Q: What does CAM-B3LYP give for triclinic C5H5BrNO4Re [#2] (at 3 GPa)?
A: The computed electronic band gap is 6.9 eV.

Task: estimate the mTASK result for tetragonal AuCaGa2Pd [#119] (at 2.5 GPa).
Answer: computed electronic band gap 0.0 eV

Q: What does mBJ give for tetragonal B4N5Sc [#82]?
A: The computed electronic band gap is 4.7 eV.

Task: estimate the GGA-PBEsol result for rhombohedral AlInO3 [#161].
Answer: computed electronic band gap 2.4 eV

Task: estimate the r²SCAN+rVV10 result for orthorhombic CClF3 [#36] (at 4.5 GPa).
Answer: computed electronic band gap 7.2 eV

Task: estimate the HSE result for orthorhombic Bi2Se3 [Pnma] (+1.5% shear strain between [010] and [001]).
Answer: computed electronic band gap 1.5 eV
In experiments on unstrained Bi2Se3 (rhombohedral alpha, R-3m), the band gap is 0.35 eV.

Q: What does PBE0 give for HT-CoLiO2?
A: The computed electronic band gap is 5.0 eV.

Task: estimate the HSE result for Y3Si [Pm-3m].
Answer: computed electronic band gap 0.0 eV

Q: What does HSEsol give for CuAlS2 [Pmn21]?
A: The computed electronic band gap is 1.2 eV.
In the lab, CuAlS2 (chalcopyrite) shows a band gap of 3.5 eV (approximate).

Task: estimate the B3PW91 result for alpha-O7Si2Y2 [#2] (+1% uniaxial strain along [001], other dimensions held).
Answer: computed electronic band gap 6.8 eV

Task: estimate the mBEEF result for orthorhombic B5N2PSb2 [#44].
Answer: computed electronic band gap 0.0 eV

Q: What does optB88-vdW give for monoclinic C3H9ClSi [#11] (+1% biaxial strain in the (100) plane)?
A: The computed electronic band gap is 5.9 eV.

Task: estimate the HSE12 result for RuAl2 [Fddd] (-1% biaxial strain in the (001) plane).
Answer: computed electronic band gap 0.7 eV
Measurements on unstrained RuAl2 (Fddd) find a band gap of 0.3 eV (polycrystal, 95% dense, Arrhenius fit of resistivity above 500 K).

Q: What does HSE06+D3 give for monoclinic S2Sn [#14] (-2% biaxial strain in the (100) plane)?
A: The computed electronic band gap is 3.1 eV.
Measurements on unstrained S2Sn (P-3m1) find a band gap of 2.2 eV (298 K, direct).

Q: What does revM11 give for monoclinic Cu2HgS2SeSiTe [#8]?
A: The computed electronic band gap is 5.7 eV.

Task: estimate the HSE06+D3 result for GaS [R-3m] (-1% biaxial strain in the (10-10) plane).
Answer: computed electronic band gap 2.5 eV
Experiment gives GaS (3-layer polytype, R-3m) a band gap of 2.55 eV (film, room-temperature photoluminescence).